compound  symmetry  system  lab value  functional  calculated band gap [eV]
rock-salt AlN  -  -  AlN (wurtzite, P63mc): band gap = 6.2 eV (298 K)  HSE06@PBE  6.0
fluorite-type LuH2  Fm-3m  (110) surface, 7.0 Å film  bulk LuH2 (Fm-3m): band gap = 0 eV (a metal, no gap)  DFT (r2SCAN)  0.0
(11-20) CdZnS2 surface  #156  5.9-Å-thick slab  -  HSE03  3.2
(001) B1 RbF surface  -  11.2-Å-thick slab  bulk RbF (cubic NaCl, Fm-3m): band gap = 10.0 eV  DFT-PBEsol  5.0